Simulation summary

According to r²SCAN, BaCuInS3 (Cmcm) has a volume of 22.2 Å^3/atom.
At the r²SCAN level, TiTaIrPt (I-4m2) shows a volume of 15.5 Å^3/atom.
According to r2SCAN+rVV10, C14H17NO6S (P-1) has a volume of 9.3 Å^3/atom.
At the r²SCAN level, Ca2Pt (P-62m) shows a volume of 25.7 Å^3/atom.
According to r2SCAN+U, Lu2PuO6 (Immm) has a volume of 12.0 Å^3/atom.
Experimentally, TiPt (Pm-3m) has a volume of 16.26 Å³/atom (diffraction). At the r²SCAN level, TiPt (Pnma) shows a volume of 16.1 Å^3/atom.
According to r2SCAN+U, BaFe(PO4)F2 (P21/c) has a volume of 13.1 Å^3/atom.
According to r2SCAN+rVV10, BiMnSe2Br (Pnma) has a volume of 25.5 Å^3/atom.
According to r2SCAN+rVV10, Y6BiSb5 (C2/m) has a volume of 29.8 Å^3/atom.
According to r²SCAN, ScIn2 (Cmmm) has a volume of 22.6 Å^3/atom.
At the r²SCAN level, KV5S8 (Cm) shows a volume of 18.3 Å^3/atom.
At the r²SCAN level, CaAg3In2 (Cmcm) shows a volume of 23.0 Å^3/atom.